Relaxed structures from a DFT study of Pb on Li's site in LiNbO3 (R3c)

They can include metastable forms and reference structures, such as a clean host or a free molecule. Learned potentials proposed many of the starting structures, and made any amorphous part.

A periodic cell (Li15Nb16O48Pb, charge +3), relaxed in r2SCAN with forces of up to 0.50 eV/Å left:
80
Lattice="-5.1376 -8.8986 0 -10.2753 0 0 -5.1376 -2.9662 -9.2559" pbc="T T T"
Li -12.791 -7.381 -9.227
Li -7.762 -7.382 -9.226
Li -10.269 -3.024 -9.231
Nb -17.798 -10.318 -8.544
Nb -12.979 -10.255 -8.545
Nb -15.45 -6.117 -8.539
Nb -10.272 -5.927 -8.503
O -9.34 -10.617 -7.755
O -14.788 -4.399 -7.754
O -9.269 -7.298 -7.657
O -11.966 -6.126 -7.661
O -6.83 -6.112 -7.653
O -9.593 -4.376 -7.655
O -6.685 -2.787 -7.75
O -14.568 -10.53 -7.627
O -17.241 -8.808 -7.624
O -12.155 -8.827 -7.648
O -14.425 -7.361 -7.624
O -11.837 -2.85 -7.648
Li -10.247 -8.916 -6.997
Li -12.865 -4.459 -6.999
Li -7.703 -4.421 -6.996
Li -15.41 -8.902 -6.781
Nb -12.832 -7.402 -6.194
Nb -7.718 -7.411 -6.195
Nb -10.274 -2.976 -6.195
Nb -5.138 -2.962 -6.168
O -10.959 -10.307 -5.378
O -8.696 -8.798 -5.367
O -13.553 -5.866 -5.364
O -6.136 -4.335 -5.372
O -13.726 -3.146 -5.372
O -8.583 -3.128 -5.359
O -16.09 -10.336 -5.326
O -13.83 -8.766 -5.328
O -16.32 -7.591 -5.321
O -11.148 -7.572 -5.324
O -8.412 -5.858 -5.331
O -11.265 -4.361 -5.333
Li -17.967 -10.376 -4.651
Li -12.848 -10.369 -4.655
Li -10.272 -5.93 -4.655
Li -15.416 -5.941 -4.649
Nb -10.298 -8.853 -3.951
Nb -7.73 -4.488 -3.955
Nb -12.793 -4.448 -3.956
Nb -15.407 -8.894 -3.897
O -11.926 -9.092 -3.054
O -4.25 -4.612 -3.068
O -12.19 -2.921 -3.051
O -6.996 -2.908 -3.069
O -4.161 -1.377 -3.066
O -6.796 -9.092 -2.993
O -14.746 -7.367 -2.984
O -9.567 -7.353 -3.023
O -11.861 -5.831 -3.02
O -6.714 -5.777 -3.046
O -9.397 -4.608 -3.023
O -9.283 -1.341 -2.983
Li -12.862 -7.472 -2.313
Li -7.643 -7.409 -2.317
Li -5.134 -2.965 -2.33
Li -10.318 -2.914 -2.313
Nb -10.273 -5.927 -1.679
Nb -5.056 -5.782 -1.679
Nb -7.623 -1.63 -1.681
Nb -2.736 -1.481 -1.68
O -13.432 -8.821 -0.794
O -6.189 -7.227 -0.799
O -11.199 -1.751 -0.797
O -8.371 -8.854 -0.694
O -11.244 -7.299 -0.719
O -13.76 -6.117 -0.685
O -8.607 -6.088 -0.713
O -10.976 -4.405 -0.719
O -5.835 -4.361 -0.724
O -3.587 -2.868 -0.729
O -8.696 -2.821 -0.69
O -6.002 -1.665 -0.721
Pb -15.409 -8.899 -0.128

A periodic cell (Li15Nb16O48Pb, charge +1), relaxed in r2SCAN with forces of up to 0.20 eV/Å left:
80
Lattice="-5.1376 -8.8986 0 -10.2753 0 0 -5.1376 -2.9662 -9.2559" pbc="T T T"
Li -12.828 -7.375 -9.206
Li -7.746 -7.419 -9.207
Li -10.249 -2.997 -9.213
Nb -17.851 -10.351 -8.515
Nb -12.926 -10.281 -8.514
Nb -15.451 -6.057 -8.515
Nb -10.274 -5.931 -8.483
O -9.3 -10.593 -7.685
O -14.794 -4.447 -7.682
O -6.732 -2.764 -7.683
O -14.574 -10.533 -7.627
O -17.243 -8.809 -7.621
O -12.154 -8.815 -7.607
O -14.421 -7.358 -7.622
O -9.286 -7.313 -7.631
O -11.968 -6.105 -7.635
O -6.84 -6.121 -7.612
O -9.575 -4.384 -7.631
O -11.832 -2.862 -7.609
Li -10.249 -8.932 -6.955
Li -12.883 -4.452 -6.958
Li -7.687 -4.415 -6.958
Li -15.409 -8.901 -6.837
Nb -12.843 -7.413 -6.192
Nb -7.704 -7.412 -6.193
Nb -10.276 -2.963 -6.195
Nb -5.136 -2.965 -6.235
O -10.932 -10.301 -5.399
O -6.159 -4.315 -5.395
O -13.735 -3.178 -5.391
O -16.092 -10.334 -5.297
O -13.832 -8.772 -5.3
O -8.679 -8.806 -5.347
O -16.318 -7.592 -5.289
O -11.157 -7.567 -5.316
O -13.568 -5.878 -5.343
O -8.416 -5.869 -5.326
O -11.257 -4.352 -5.325
O -8.586 -3.108 -5.341
Li -12.795 -10.361 -4.64
Li -10.273 -5.928 -4.614
Li -5.178 -5.898 -4.635
Li -12.848 -1.529 -4.634
Nb -15.408 -8.897 -3.874
Nb -10.263 -8.871 -3.948
Nb -12.821 -4.47 -3.948
Nb -7.733 -4.452 -3.948
O -11.929 -9.118 -3.105
O -6.693 -5.771 -3.099
O -4.264 -4.593 -3.065
O -12.208 -2.909 -3.099
O -6.975 -2.907 -3.067
O -4.17 -1.398 -3.064
O -9.559 -7.369 -3.024
O -11.875 -5.833 -3.027
O -9.39 -4.598 -3.031
O -6.784 -9.09 -2.941
O -14.747 -7.381 -2.933
O -9.292 -1.339 -2.936
Li -12.823 -7.474 -2.307
Li -7.661 -7.381 -2.305
Li -5.135 -2.967 -2.309
Li -10.332 -2.949 -2.301
Nb -10.272 -5.932 -1.621
Nb -5.114 -5.766 -1.642
Nb -7.576 -1.585 -1.643
Nb -2.725 -1.543 -1.642
O -13.13 -8.814 -0.779
O -6.349 -6.97 -0.775
O -11.344 -2.015 -0.773
O -8.342 -8.871 -0.681
O -11.179 -7.282 -0.667
O -13.793 -6.136 -0.669
O -8.652 -6.035 -0.661
O -10.994 -4.475 -0.664
O -5.861 -4.301 -0.716
O -3.62 -2.925 -0.715
O -8.696 -2.786 -0.676
O -5.934 -1.68 -0.714
Pb -15.408 -8.898 -0.415

A periodic cell (Li15Nb16O48Pb, charge +2, atomic moments summing to 0.9 μB), relaxed in r2SCAN with forces of up to 0.37 eV/Å left:
80
Lattice="-5.1376 -8.8986 0 -10.2753 0 0 -5.1376 -2.9662 -9.2559" pbc="T T T"
Li -12.815 -7.389 -9.208
Li -7.741 -7.4 -9.21
Li -10.266 -3.001 -9.213
Nb -17.83 -10.335 -8.516
Nb -12.95 -10.274 -8.516
Nb -15.447 -6.081 -8.515
Nb -10.273 -5.93 -8.481
O -9.323 -10.605 -7.724
O -14.79 -4.421 -7.721
O -6.707 -2.778 -7.721
O -14.575 -10.532 -7.62
O -17.24 -8.806 -7.614
O -12.159 -8.824 -7.616
O -14.423 -7.361 -7.615
O -9.278 -7.305 -7.633
O -11.967 -6.115 -7.638
O -6.831 -6.12 -7.621
O -9.584 -4.382 -7.632
O -11.835 -2.853 -7.617
Li -10.249 -8.931 -6.971
Li -12.879 -4.451 -6.973
Li -7.689 -4.416 -6.971
Li -15.409 -8.903 -6.814
Nb -12.84 -7.409 -6.184
Nb -7.709 -7.413 -6.185
Nb -10.275 -2.969 -6.186
Nb -5.136 -2.964 -6.211
O -10.939 -10.302 -5.395
O -6.153 -4.321 -5.39
O -13.73 -3.17 -5.387
O -16.091 -10.338 -5.296
O -13.83 -8.77 -5.299
O -8.683 -8.805 -5.347
O -16.321 -7.591 -5.288
O -11.153 -7.569 -5.314
O -13.565 -5.876 -5.344
O -8.415 -5.865 -5.322
O -11.26 -4.358 -5.322
O -8.584 -3.114 -5.341
Li -12.804 -10.362 -4.644
Li -10.272 -5.93 -4.62
Li -5.172 -5.905 -4.637
Li -12.845 -1.522 -4.638
Nb -12.805 -4.463 -3.95
Nb -7.734 -4.471 -3.95
Nb -15.408 -8.896 -3.874
Nb -10.279 -8.86 -3.948
O -11.927 -9.115 -3.082
O -6.696 -5.77 -3.075
O -4.259 -4.602 -3.063
O -12.208 -2.912 -3.077
O -6.984 -2.908 -3.064
O -4.166 -1.391 -3.061
O -9.566 -7.362 -3.016
O -11.867 -5.831 -3.016
O -9.391 -4.606 -3.02
O -6.786 -9.086 -2.944
O -14.744 -7.383 -2.933
O -9.296 -1.339 -2.935
Li -12.833 -7.478 -2.306
Li -7.654 -7.387 -2.306
Li -5.135 -2.968 -2.317
Li -10.332 -2.939 -2.302
Nb -5.077 -5.766 -1.655
Nb -7.598 -1.617 -1.656
Nb -2.74 -1.51 -1.655
Nb -10.273 -5.93 -1.637
O -13.261 -8.817 -0.778
O -6.281 -7.083 -0.78
O -11.282 -1.899 -0.777
O -8.365 -8.862 -0.679
O -11.213 -7.289 -0.685
O -13.774 -6.12 -0.669
O -8.63 -6.064 -0.679
O -10.983 -4.438 -0.686
O -5.849 -4.332 -0.712
O -3.604 -2.898 -0.714
O -8.692 -2.81 -0.675
O -5.967 -1.672 -0.71
Pb -15.407 -8.9 -0.3

A periodic cell (Li37Nb38O114Pb, charge +3), relaxed in r2SCAN with forces of up to 0.13 eV/Å left:
190
Lattice="7.7065 10.3818 4.6279 12.8441 -1.4831 -4.6279 -5.1376 11.8649 -4.6279" pbc="T T T"
O 8.327 8.943 -7.778
O 6.15 10.563 -7.778
O 8.641 11.639 -7.778
Li 5.137 8.923 -6.981
Li 10.254 8.885 -6.981
Li 7.729 13.335 -6.981
Nb 10.305 5.934 -6.221
Nb 2.556 10.353 -6.221
Nb 7.706 10.381 -6.201
Nb 10.258 14.855 -6.22
O 12.15 3.048 -5.373
O 9.283 4.578 -5.352
O 6.807 5.75 -5.369
O 4.449 7.469 -5.368
O 9.583 7.485 -5.394
O 6.715 9.011 -5.397
O 11.857 9.016 -5.368
O -0.866 10.2 -5.373
O 4.26 10.205 -5.394
O 9.389 10.208 -5.398
O 1.892 11.917 -5.353
O 7.016 11.925 -5.397
O 12.168 11.918 -5.369
O 4.145 13.476 -5.369
O 9.276 13.454 -5.395
O 11.943 14.649 -5.352
O 6.813 14.659 -5.369
O 11.835 17.896 -5.372
O 11.964 5.765 -5.349
O 1.579 9.003 -5.349
O 9.576 16.377 -5.349
Li 10.279 3.011 -4.642
Li 2.565 7.407 -4.618
Li 7.704 7.413 -4.626
Li 12.853 7.416 -4.618
Li 0.037 11.839 -4.642
Li 5.137 11.867 -4.626
Li 10.277 11.864 -4.627
Li 7.7 16.321 -4.618
Li 12.803 16.294 -4.642
Nb 10.126 0.124 -3.961
Nb -2.386 13.415 -3.961
Nb 15.378 17.604 -3.961
Nb 12.853 4.45 -3.911
Nb 7.729 4.456 -3.932
Nb -0.005 8.888 -3.911
Nb 5.125 8.902 -3.926
Nb 10.277 8.885 -3.927
Nb 2.563 13.322 -3.932
Nb 7.715 13.355 -3.927
Nb 12.824 13.363 -3.932
Nb 10.268 17.804 -3.911
O 5.814 1.543 -3.059
O 10.962 1.558 -3.058
O 3.542 3.075 -3.052
O 8.694 3.083 -3.057
O 13.855 3.074 -3.061
O 6.018 4.271 -3.059
O 11.169 4.271 -3.051
O 3.251 5.985 -3.061
O 8.391 5.989 -3.054
O 13.531 5.991 -3.051
O 0.992 7.532 -3.051
O 6.134 7.545 -3.068
O 11.273 7.533 -3.057
O -1.697 8.71 -3.06
O 3.456 8.717 -3.056
O 8.595 8.719 -3.067
O 13.74 8.722 -3.06
O 0.682 10.437 -3.051
O 5.822 10.442 -3.067
O 10.948 10.437 -3.067
O 16.116 10.429 -3.052
O -1.562 11.974 -3.058
O 3.561 11.984 -3.054
O 8.701 11.983 -3.067
O 13.842 11.975 -3.059
O 0.892 13.175 -3.057
O 6.036 13.161 -3.067
O 11.166 13.17 -3.054
O 16.306 13.163 -3.059
O 3.258 14.898 -3.059
O 8.389 14.894 -3.057
O 13.532 14.885 -3.057
O 0.998 16.439 -3.059
O 6.126 16.437 -3.061
O 11.266 16.437 -3.051
O 3.46 17.641 -3.052
O 8.595 17.621 -3.051
O 13.719 17.612 -3.058
O 10.96 19.36 -3.061
O 8.553 -0.136 -3.027
O -1.825 14.907 -3.026
O 16.391 16.373 -3.027
Li 7.671 1.51 -2.276
Li 10.279 5.942 -2.331
Li 15.366 5.903 -2.325
Li -0.001 5.987 -2.325
Li 5.141 5.958 -2.319
Li 2.576 10.373 -2.33
Li 7.706 10.381 -2.328
Li 12.819 10.372 -2.319
Li 0.041 14.847 -2.276
Li 5.158 14.814 -2.319
Li 10.264 14.829 -2.33
Li 15.406 14.787 -2.276
Li 7.755 19.254 -2.325
Nb 5.169 3.015 -1.658
Nb 0.081 3.119 -1.72
Nb 17.807 7.408 -1.72
Nb 15.354 11.866 -1.658
Nb 2.596 16.261 -1.659
Nb 5.23 20.615 -1.72
Nb 10.286 2.956 -1.617
Nb 2.563 7.416 -1.607
Nb 7.701 7.421 -1.615
Nb 12.845 7.409 -1.607
Nb -0.014 11.859 -1.617
Nb 5.146 11.865 -1.616
Nb 10.272 11.856 -1.616
Nb 7.71 16.317 -1.608
Nb 12.846 16.327 -1.617
O 1.971 0.064 -0.821
O 4.152 1.593 -0.752
O 19.508 10.573 -0.823
O 11.955 11.675 -0.75
O 17.094 11.698 -0.752
O 1.872 17.853 -0.752
O 1.64 20.506 -0.822
O 1.653 2.779 -0.721
O 6.806 2.784 -0.748
O 4.437 4.498 -0.741
O 9.573 4.513 -0.742
O 1.563 6.049 -0.746
O 11.848 6.048 -0.748
O 6.701 6.055 -0.75
O 4.24 7.228 -0.746
O 9.38 7.243 -0.743
O 14.53 7.228 -0.746
O 17.317 8.94 -0.721
O 1.883 8.96 -0.747
O 7.017 8.961 -0.744
O 12.171 8.957 -0.746
O 4.152 10.501 -0.742
O 9.281 10.494 -0.744
O 14.436 10.491 -0.741
O 1.691 11.7 -0.742
O 6.821 11.69 -0.744
O 4.463 13.414 -0.75
O 9.588 13.4 -0.743
O 14.736 13.4 -0.748
O 11.855 14.932 -0.741
O 1.577 14.96 -0.748
O 6.708 14.96 -0.746
O 9.387 16.136 -0.748
O 4.246 16.155 -0.742
O 7.026 17.868 -0.746
O 4.149 19.425 -0.72
Li 5.139 8.89 -0.058
Li 10.282 8.904 -0.059
Li 7.698 13.351 -0.059
Li 2.558 4.492 0.01
Li 7.676 4.451 -0.02
Li 15.38 8.868 0.01
Li 12.857 13.32 -0.02
Li 2.585 13.373 -0.02
Li 5.18 17.784 0.01
Nb 5.128 5.926 0.695
Nb 10.242 5.868 0.651
Nb 2.529 10.44 0.652
Nb 7.705 10.381 0.684
Nb 12.852 10.376 0.695
Nb 5.136 14.841 0.695
Nb 10.345 14.834 0.652
O 10.988 7.454 1.548
O 3.53 9.003 1.548
O 8.599 14.687 1.548
O 3.452 5.746 1.582
O 5.796 7.477 1.558
O 8.691 9.033 1.601
O 13.848 9.015 1.581
O 6.046 10.203 1.601
O 11.176 10.179 1.558
O 8.381 11.908 1.6
O 6.146 13.488 1.558
O 5.819 16.383 1.581
Li 7.659 7.436 2.27
Li 10.281 11.813 2.269
Li 5.179 11.894 2.269
Pb 7.706 10.382 4.495

A periodic cell (Li37Nb38O114Pb, charge +1), relaxed in r2SCAN with forces of up to 0.10 eV/Å left:
190
Lattice="7.7065 10.3818 4.6279 12.8441 -1.4831 -4.6279 -5.1376 11.8649 -4.6279" pbc="T T T"
O 8.331 8.905 -7.688
O 6.114 10.58 -7.687
O 8.672 11.663 -7.688
Li 5.137 8.918 -6.949
Li 10.257 8.889 -6.949
Li 7.723 13.338 -6.948
Nb 10.293 5.937 -6.216
Nb 2.563 10.363 -6.216
Nb 7.705 10.381 -6.235
Nb 10.261 14.845 -6.216
O 12.16 3.15 -5.385
O 6.811 5.772 -5.355
O 9.581 7.482 -5.37
O 6.705 9.025 -5.374
O -0.784 10.142 -5.386
O 4.256 10.208 -5.37
O 9.38 10.194 -5.375
O 7.032 11.927 -5.374
O 12.144 11.913 -5.355
O 4.16 13.461 -5.355
O 9.278 13.456 -5.371
O 11.742 17.854 -5.386
O 9.288 4.576 -5.343
O 11.961 5.803 -5.342
O 4.444 7.462 -5.337
O 1.611 8.987 -5.341
O 11.865 9.017 -5.338
O 1.886 11.914 -5.343
O 6.807 14.667 -5.338
O 11.943 14.656 -5.344
O 9.544 16.357 -5.342
Li 10.282 2.999 -4.619
Li 2.572 7.4 -4.6
Li 7.701 7.43 -4.613
Li 12.854 7.428 -4.6
Li 0.023 11.843 -4.618
Li 5.15 11.862 -4.613
Li 10.263 11.855 -4.613
Li 7.689 16.318 -4.6
Li 12.812 16.306 -4.618
Nb 10.189 0.082 -3.902
Nb 7.719 4.464 -3.917
Nb 12.844 4.466 -3.9
Nb 0.012 8.888 -3.9
Nb 5.134 8.908 -3.914
Nb 10.266 8.892 -3.914
Nb 2.572 13.327 -3.918
Nb 7.713 13.345 -3.914
Nb -2.456 13.38 -3.902
Nb 12.822 13.353 -3.917
Nb 15.382 17.683 -3.903
Nb 10.258 17.79 -3.9
O 6.024 4.303 -3.058
O 3.26 5.988 -3.05
O 13.732 8.73 -3.051
O 13.809 11.966 -3.058
O 3.28 14.876 -3.058
O 6.122 16.429 -3.051
O 8.539 -0.148 -3.036
O 5.819 1.556 -3.048
O 10.954 1.576 -3.016
O 3.547 3.079 -3.024
O 8.69 3.106 -3.026
O 13.835 3.086 -3.047
O 11.172 4.289 -3.023
O 8.397 6.004 -3.04
O 13.533 6.016 -3.046
O 1.01 7.518 -3.047
O 6.135 7.548 -3.045
O 11.259 7.537 -3.041
O -1.679 8.722 -3.046
O 3.464 8.727 -3.041
O 8.591 8.729 -3.04
O 0.694 10.426 -3.023
O 5.829 10.44 -3.04
O 10.943 10.439 -3.044
O 16.108 10.432 -3.023
O -1.545 11.972 -3.016
O 3.568 11.971 -3.041
O 8.693 11.977 -3.041
O 0.911 13.168 -3.027
O 6.035 13.158 -3.044
O 11.149 13.17 -3.041
O 16.29 13.162 -3.048
O -1.832 14.925 -3.037
O 8.392 14.882 -3.041
O 13.514 14.872 -3.026
O 1.005 16.428 -3.049
O 11.249 16.431 -3.023
O 16.408 16.37 -3.037
O 3.459 17.634 -3.024
O 8.572 17.613 -3.046
O 13.707 17.597 -3.016
O 10.959 19.338 -3.046
Li 7.69 1.501 -2.285
Li 10.274 5.946 -2.302
Li 15.353 5.902 -2.306
Li 0.002 5.999 -2.306
Li 5.14 5.96 -2.307
Li 2.579 10.376 -2.302
Li 7.705 10.382 -2.302
Li 12.817 10.372 -2.306
Li 0.022 14.835 -2.285
Li 5.158 14.814 -2.306
Li 10.263 14.825 -2.302
Li 15.404 14.81 -2.285
Li 7.761 19.245 -2.305
Nb 0.02 3.135 -1.679
Nb 17.823 7.349 -1.677
Nb 5.272 20.66 -1.678
Nb 5.186 3 -1.619
Nb 10.279 2.964 -1.59
Nb 2.567 7.426 -1.595
Nb 7.707 7.416 -1.597
Nb 12.834 7.409 -1.595
Nb -0.006 11.861 -1.59
Nb 5.136 11.863 -1.597
Nb 10.273 11.866 -1.597
Nb 15.358 11.89 -1.619
Nb 2.572 16.254 -1.619
Nb 7.715 16.309 -1.596
Nb 12.841 16.319 -1.59
O 2.287 0.083 -0.79
O 4.446 4.531 -0.751
O 4.252 7.234 -0.754
O 12.159 8.965 -0.753
O 14.402 10.484 -0.751
O 19.333 10.839 -0.791
O 6.705 14.948 -0.754
O 4.268 16.131 -0.751
O 1.495 20.224 -0.79
O 4.245 1.679 -0.657
O 1.608 2.753 -0.7
O 6.853 2.801 -0.743
O 9.574 4.527 -0.72
O 6.722 6.05 -0.735
O 11.84 6.046 -0.737
O 1.588 6.062 -0.716
O 14.505 7.245 -0.717
O 9.379 7.256 -0.714
O 17.362 8.917 -0.7
O 1.882 8.969 -0.737
O 7.023 8.961 -0.712
O 4.16 10.495 -0.714
O 9.277 10.502 -0.712
O 1.7 11.691 -0.72
O 6.816 11.685 -0.712
O 11.948 11.697 -0.734
O 16.973 11.738 -0.656
O 4.445 13.399 -0.734
O 9.576 13.396 -0.713
O 14.696 13.435 -0.743
O 1.565 14.91 -0.743
O 11.841 14.928 -0.72
O 9.393 16.132 -0.738
O 1.899 17.73 -0.657
O 7.023 17.84 -0.716
O 4.146 19.477 -0.7
Li 2.559 4.46 0.016
Li 7.698 4.451 0.013
Li 5.135 8.87 -0.025
Li 10.3 8.912 -0.025
Li 15.408 8.887 0.016
Li 12.845 13.342 0.013
Li 2.571 13.354 0.013
Li 7.68 13.366 -0.025
Li 5.149 17.8 0.016
Nb 5.116 5.904 0.692
Nb 10.25 5.888 0.692
Nb 2.541 10.424 0.692
Nb 7.704 10.381 0.704
Nb 12.877 10.378 0.692
Nb 10.323 14.833 0.692
Nb 5.121 14.862 0.693
O 5.779 7.478 1.514
O 11.182 10.166 1.515
O 6.153 13.502 1.514
O 3.447 5.756 1.589
O 11.005 7.453 1.559
O 3.519 8.988 1.558
O 13.84 9.008 1.589
O 8.591 14.704 1.558
O 5.827 16.382 1.59
O 8.695 9.055 1.656
O 6.06 10.188 1.655
O 8.359 11.904 1.656
Li 7.651 7.413 2.296
Li 10.305 11.818 2.296
Li 5.161 11.912 2.296
Pb 7.703 10.38 4.193

A periodic cell (Li37Nb38O114Pb, charge +2, atomic moments summing to 0.9 μB), relaxed in r2SCAN:
190
Lattice="7.7065 10.3818 4.6279 12.8441 -1.4831 -4.6279 -5.1376 11.8649 -4.6279" pbc="T T T"
O 8.331 8.923 -7.745
O 6.129 10.569 -7.745
O 8.654 11.652 -7.745
Li 5.138 8.921 -6.971
Li 10.254 8.889 -6.972
Li 7.724 13.335 -6.971
Nb 10.297 5.933 -6.22
Nb 2.557 10.36 -6.22
Nb 7.705 10.381 -6.235
Nb 10.26 14.85 -6.22
O 12.147 3.097 -5.381
O 6.808 5.758 -5.363
O 4.448 7.466 -5.357
O 9.58 7.481 -5.384
O 6.709 9.02 -5.395
O 11.859 9.019 -5.357
O -0.824 10.177 -5.381
O 4.255 10.209 -5.383
O 9.382 10.2 -5.394
O 1.887 11.917 -5.35
O 7.025 11.925 -5.395
O 12.158 11.917 -5.364
O 4.148 13.47 -5.364
O 9.279 13.456 -5.384
O 6.808 14.661 -5.356
O 11.792 17.87 -5.381
O 9.284 4.576 -5.35
O 11.961 5.78 -5.348
O 1.59 8.997 -5.348
O 11.943 14.653 -5.35
O 9.563 16.369 -5.348
Li 10.273 3.001 -4.627
Li 2.569 7.406 -4.613
Li 7.701 7.421 -4.623
Li 12.85 7.422 -4.613
Li 0.029 11.848 -4.627
Li 5.144 11.866 -4.623
Li 10.271 11.859 -4.623
Li 7.695 16.318 -4.613
Li 12.813 16.296 -4.627
Nb 10.157 0.098 -3.926
Nb 7.721 4.46 -3.924
Nb 12.848 4.458 -3.907
Nb 0.003 8.888 -3.906
Nb 5.131 8.906 -3.925
Nb 10.269 8.89 -3.925
Nb 2.568 13.327 -3.925
Nb 7.714 13.348 -3.925
Nb -2.427 13.399 -3.926
Nb 12.823 13.356 -3.924
Nb 15.383 17.646 -3.926
Nb 10.262 17.797 -3.907
O 5.815 1.548 -3.054
O 13.844 3.081 -3.056
O 6.021 4.283 -3.058
O 3.254 5.985 -3.056
O 13.53 6.003 -3.052
O 1.001 7.526 -3.052
O 6.135 7.548 -3.058
O 11.266 7.537 -3.052
O -1.688 8.715 -3.056
O 3.461 8.72 -3.052
O 8.592 8.723 -3.055
O 13.736 8.725 -3.056
O 5.825 10.441 -3.054
O 10.944 10.439 -3.057
O 8.697 11.98 -3.055
O 13.828 11.973 -3.058
O 6.035 13.158 -3.057
O 16.299 13.161 -3.054
O 3.265 14.889 -3.058
O 8.388 14.887 -3.052
O 1 16.434 -3.054
O 6.123 16.434 -3.056
O 8.583 17.615 -3.052
O 10.958 19.349 -3.055
O 8.54 -0.142 -3.035
O 10.956 1.566 -3.041
O 3.544 3.078 -3.041
O 8.693 3.093 -3.046
O 11.169 4.279 -3.039
O 8.391 5.996 -3.047
O 0.687 10.432 -3.039
O 16.11 10.43 -3.04
O -1.554 11.974 -3.041
O 3.564 11.979 -3.048
O 0.898 13.17 -3.046
O 11.158 13.169 -3.048
O -1.826 14.92 -3.034
O 13.523 14.881 -3.045
O 11.258 16.434 -3.039
O 16.4 16.366 -3.035
O 3.46 17.636 -3.041
O 13.713 17.604 -3.041
Li 7.679 1.507 -2.282
Li 10.275 5.944 -2.318
Li 15.36 5.9 -2.317
Li -0.003 5.993 -2.317
Li 5.141 5.955 -2.315
Li 2.577 10.375 -2.318
Li 7.705 10.381 -2.312
Li 12.821 10.374 -2.315
Li 0.032 14.841 -2.282
Li 5.153 14.815 -2.315
Li 10.263 14.826 -2.318
Li 15.403 14.796 -2.282
Li 7.759 19.251 -2.317
Nb 0.055 3.135 -1.703
Nb 17.804 7.38 -1.702
Nb 5.255 20.628 -1.703
Nb 5.172 3.003 -1.637
Nb 10.281 2.961 -1.606
Nb 2.564 7.42 -1.603
Nb 7.702 7.419 -1.607
Nb 12.839 7.41 -1.603
Nb -0.009 11.86 -1.606
Nb 5.141 11.864 -1.607
Nb 10.271 11.86 -1.607
Nb 15.361 11.877 -1.637
Nb 2.581 16.264 -1.637
Nb 7.711 16.314 -1.603
Nb 12.843 16.322 -1.606
O 2.139 0.074 -0.809
O 12.166 8.961 -0.75
O 19.414 10.715 -0.81
O 6.704 14.956 -0.75
O 1.561 20.356 -0.809
O 4.19 1.633 -0.71
O 1.634 2.777 -0.712
O 6.824 2.793 -0.743
O 4.439 4.513 -0.748
O 9.572 4.52 -0.734
O 11.844 6.047 -0.745
O 1.571 6.054 -0.735
O 6.709 6.052 -0.743
O 4.244 7.229 -0.75
O 9.379 7.249 -0.73
O 14.519 7.235 -0.735
O 17.327 8.927 -0.714
O 1.881 8.964 -0.746
O 7.02 8.96 -0.724
O 4.155 10.498 -0.73
O 9.278 10.499 -0.723
O 14.419 10.488 -0.747
O 1.695 11.696 -0.734
O 6.816 11.686 -0.723
O 11.952 11.685 -0.743
O 17.038 11.714 -0.71
O 4.454 13.409 -0.743
O 9.581 13.398 -0.73
O 14.717 13.414 -0.743
O 1.573 14.939 -0.743
O 11.847 14.929 -0.733
O 4.255 16.144 -0.747
O 9.389 16.135 -0.745
O 1.885 17.799 -0.711
O 7.024 17.857 -0.735
O 4.153 19.442 -0.713
Li 2.56 4.475 0.013
Li 7.688 4.452 -0.001
Li 5.135 8.881 -0.039
Li 10.291 8.906 -0.04
Li 15.393 8.88 0.013
Li 12.849 13.332 -0.001
Li 2.578 13.362 -0.001
Li 7.69 13.359 -0.04
Li 5.162 17.791 0.013
Nb 5.12 5.915 0.692
Nb 10.247 5.879 0.669
Nb 2.533 10.431 0.669
Nb 7.704 10.381 0.698
Nb 12.864 10.376 0.691
Nb 10.332 14.834 0.669
Nb 5.128 14.852 0.692
O 5.784 7.476 1.534
O 11.001 7.455 1.548
O 3.522 8.99 1.547
O 11.181 10.17 1.534
O 6.149 13.498 1.533
O 8.59 14.698 1.547
O 3.448 5.75 1.583
O 8.689 9.044 1.637
O 13.843 9.011 1.583
O 6.053 10.197 1.636
O 8.371 11.903 1.637
O 5.822 16.383 1.583
Li 7.647 7.421 2.288
Li 10.299 11.811 2.287
Li 5.17 11.911 2.287
Pb 7.705 10.382 4.319
